First-principles data

Q: What does DFT (PBEsol) give for delafossite ScCuO2 in R-3m (+1.5% biaxial strain in the (0001) plane) (remark: doubtful)?
A: The directionally averaged hole effective mass (harmonic mean) is 0.929 mₑ.

Q: What does AM05 give for Cu2MnHfS4 in Fmm2?
A: The net magnetization is 0.0 μ_B/atom.

Q: What does PET-OMat-S (machine-learned potential) give for Hf$_2$ZrVN$_4$ in Pmmm, No. 47 (remark: without LO-TO splitting)?
A: The highest Γ-point phonon frequency is 560 1/cm.

Task: estimate the DFT (PBEsol) result for HfCu$_2$Zn in P4/mmm, No. 123 (with the lattice vectors of TiCu$_2$Zn).
Answer: elastic stiffness constant C$_{13}$ 179.7 GPa, elastic stiffness constant C$_{33}$ 221.8 GPa, elastic stiffness constant C$_{44}$ 120.1 GPa, ν$_H$ 0.361, longitudinal sound velocity v$_l$ (polycrystalline) 4.768 km s⁻¹ and transverse sound velocity v$_t$ of the polycrystalline aggregate 2.221 km s⁻¹

Task: estimate the DFT (PBEsol) result for PtNi$_2$ in P-3m1, No. 164.
Answer: cell volume per atom 12 Å³ per atom

Task: estimate the r2SCAN+rVV10 result for hexagonal Ge$_2$Bi$_2$Te$_5$.
Answer: electron effective mass 0.11 mₑ

Task: estimate the DFT-LDA result for KLa2MnO5 in Immm (spins up-up-down).
Answer: average DOS within approximately ±0.4 eV of the Fermi level 0.371 states/eV per atom, DOS spin polarization near E$_F$ -7.24 % and maximum local spin moment 2.257 Bohr magnetons

Q: What does DFT (PBEsol) give for Zn$_8$SeTe$_7$ in Pmm2, No. 25?
A: The cell volume per atom is 27 Å³ per atom.

Task: estimate the r2SCAN meta-GGA result for In$_3$Al$_2$As$_2$Sb$_3$ in Cm, No. 8.
Answer: computed E$_g$ (direct) 0.501 eV

Q: What does DFT (PBEsol) give for Fe7Pt2Co5 in P4/mmm (at 12 GPa)?
A: The volume change is -4.788 %.

Task: estimate the rVV10 result for C$_{10}$H$_7$Sb$_3$ in P-1, No. 2 (at a pressure of 1.5 GPa).
Answer: softest optical mode frequency at q = 0 (negative if unstable) 23.73 1/cm

Q: What does SevenNet-l3i5 (machine-learned potential) give for CuAu-I ordered InGaAs$_2$?
A: The bulk modulus B is 53 GPa.

Q: What does MACE-MPA-0 (machine-learned potential) give for ZrCo5Al2 in R-3m?
A: The E$_f$ is -0.3 eV atom⁻¹.

Task: estimate the TPSSh result for BaNb2O6 in Pmma.
Answer: computed band gap 2.8 eV
Experiment gives BaNb2O6 (C2221) a band gap of 3.84 eV (powder, diffuse reflectance).

Task: estimate the DFT (PBEsol) result for Pb4Fe3O8Br in P4/mmm (at 3 GPa).
Answer: cell volume per atom 14 Å³ per atom

Task: estimate the AM05 result for BaPtHgGa$_2$ in I-4m2, No. 119.
Answer: cell volume per atom 23 Å³ per atom